Computed values

1. Hf3S4SeTe [No. 156]: r2SCAN-L N(E) within ~0.2 eV of EF 0.196 states/eV per atom
2. Rb2NiCl5 [No. 107]: HSE06 hybrid DFT elastic stiffness c44 6.55 GPa, largest on-site spin moment 0.963 μ_B, Poisson's ratio (Voigt–Reuss–Hill average) 0.285, longitudinal sound speed in the polycrystalline material 2.635 km/s, transverse elastic wave velocity in the polycrystal 1.444 km/s, Debye temperature from elastic constants 152.7 K
3. Sn2Si4GeC [Pm], +2.25% shear strain between [001] and [010]: HSE06 hybrid DFT N(E) within ~0.2 eV of EF 0.035 states/eV per atom
4. NaLiZnTe2 [No. 156], under biaxial strain of -1.5% in the (0001) plane: mTASK calculated electronic band gap 2.47 eV
5. NbNi7 [No. 225]: TM N(E) within ~0.2 eV of EF 1.055 states/eV per atom, spin polarization P close to the Fermi level -53.75 %, largest on-site spin moment 0.846 μ_B
6. WO3 [No. 113], -2.4% uniaxial strain parallel to [001]: HSE06 hybrid DFT calculated electronic band gap 2.89 eV; vs measured: unstrained WO3 (monoclinic): band gap = 2.6 eV (approximate value)
7. Nb6GaPb [No. 200]: DFT (PBEsol) ΔEf -0.06 eV/atom
8. W2Ru5 [No. 166], under biaxial strain of -1.2% in the (0001) plane: r2SCAN meta-GGA unit-cell edge length a 2.693 Å, c-axis length 46.99 Å, calculated density 14.74 g/cm^3, average distance from each atom to its closest neighbor 2.685 Å, shortest W–neighbor distance in the first coordination shell 2.693 Å, longest W bond length in the first coordination shell 2.767 Å
9. Sr4GaSi3 [No. 25], -1% uniaxial strain parallel to [001]: DFT (PBEsol) calculated electronic band gap 0.00 eV
10. CeCo2Si2 [No. 139]: MS2 N(E) within ~0.2 eV of EF 0.808 states/eV per atom
11. NbAl3CN3 [No. 156]: r2SCAN meta-GGA ΔEf -0.85 eV/atom
12. Al2SeSCl2 [Pm], +2.4% uniaxial strain along [010]: QSGW calculated Eg^dir 6.169 eV, median optical transition energy 10.40 eV
13. Ba3Cr2O8 [No. 166], +2.25% (10-10) biaxial strain, out-of-plane dimension fixed: DFT (PBEsol) N(E) within ~0.4 eV of EF 0.400 states/eV per atom, spin polarization P close to the Fermi level 98.09 %, largest on-site spin moment 0.703 μ_B, strain energy Es 8.569 meV per atom, half-trace of the in-plane stress tensor (compression negative) 3.696 GPa
14. Mn2Ru3Pt2Ni3 [No. 123]: v2-sregTM (remark: doubtful) net magnetic moment μ 0.81 μ_B/atom
15. pyrochlore PbSnO3, pressurized to 4 GPa: HSE06 hybrid DFT calculated electronic band gap 0.00 eV; vs measured: PbSnO3 (Fd-3m) at ambient pressure: band gap = 2.8 eV (powder, UV-vis diffuse reflectance)
16. In3AlNAs3 [No. 156]: AM05 calculated electronic band gap 0.00 eV
17. Li8SnSiO8 [No. 38]: GW (G0W0@r2SCAN) calculated electronic band gap 6.42 eV
18. CrNiSn [No. 216]: RPA@PBEsol (remark: not the ground state; doubtful: it includes the strain energy of another functional's geometry) ΔEf 0.07 eV/atom
19. C12H4I4O2S4 [P-1], at 4 GPa: r2SCAN+rVV10 lowest zone-center optical phonon frequency (negative if imaginary) 51.32 1/cm
20. Ba3Ag2Sb4 [C2/m]: DFT (PBEsol) G_VRH 20.22 GPa, Young's modulus E in the Hill approximation 51.94 GPa, Poisson's ratio (Voigt–Reuss–Hill average) 0.285, longitudinal sound speed in the polycrystalline material 3.221 km/s, transverse elastic wave velocity in the polycrystal 1.767 km/s, Debye temperature from elastic constants 185.2 K
21. rock-salt TaC, -0.8% uniaxial strain parallel to [110]: DFT (PBEsol) volume per atom 10.9 Å3/atom; vs measured: unstrained TaC (Fm-3m): volume = 11.04 Å³/atom (diffraction)
22. Co4Pd4PtRu4 [No. 87]: PET-OMat-S (machine-learned potential) volume per atom 13.6 Å3/atom
23. Ta2Ti3Si4 [No. 14]: HSE06 hybrid DFT calculated electronic band gap 0.00 eV
24. Cu5Co7 [No. 156]: MACE-MPA-0 (machine-learned potential) elastic stiffness c44 51.51 GPa, Poisson's ratio (Voigt–Reuss–Hill average) 0.322, longitudinal sound speed in the polycrystalline material 5.300 km/s, transverse elastic wave velocity in the polycrystal 2.715 km/s, Debye temperature from elastic constants 403.1 K